First-principles data

* Cr1 F1 O2 Tl2 (P-3m1): PBE+U V/N 15.5 Å³ per atom
* TiNiSi (F-43m), +0.8% uniaxial strain along [111]: DFT-PBEsol theoretical VBM–CBM gap 0.75 eV
* As3 Ga4 In3 Sb4 (R3m): MACE-MPA-0+D3(BJ) (machine-learned potential) VRH shear modulus G 21.96 GPa, Young's modulus E in the Hill approximation 57.82 GPa, elastic stiffness constant C11 87.81 GPa, elastic stiffness constant C12 36.21 GPa, elastic stiffness constant C13 31.14 GPa, elastic stiffness constant C33 99.94 GPa
* cubic perovskite lead hafnate: RPBE V/N 14.7 Å³ per atom; vs observed: PbHfO3 (Pbam): volume = 13.97 Å³/atom (diffraction)
* NaLiC2 (Imm2), +1% biaxial strain in the (010) plane: DFT-PBE softest optical mode frequency at q = 0 (negative if unstable) 172.3 cm⁻¹
* MgZnSc4O8 (F-43m): DFT-PBEsol theoretical VBM–CBM gap 3.46 eV
* Ba4Cr6WO16 (Fmm2): PBE+U magnetization M 0.00 Bohr magnetons per atom
* Al3 Co1 Ni2 (P4/mmm), applied [100]–[001] shear of +4.5%: DFT-PBE DOS within ~0.2 eV of E_F 0.475 states/eV per atom, strain energy E_s 10.18 meV per atom, shearing stress (τ) 6.066 GPa
* S7 Se1 Sn2 V2 (Cm), ferromagnetic: DFT-PBE formation energy -0.52 eV per atom
* BiSbSeTe2, sheet, -1.5% uniaxial strain along a shortest lattice vector: DFT-PBEsol valence band maximum below the vacuum level 5.06 eV
* Ga4 Se3 Te1 (P2/m): PBE+D3(BJ) (remark: doubtful) average electron effective mass 0.13 m_0
* Ge1 Pb1 S1 Se1 (P4/mmm): SevenNet-l3i5 (machine-learned potential) VRH shear modulus G 30.36 GPa, Young's modulus E in the Hill approximation 77.16 GPa, elastic stiffness constant C11 97.61 GPa, elastic stiffness constant C12 62.47 GPa, elastic stiffness constant C13 11.07 GPa, elastic stiffness constant C33 140.7 GPa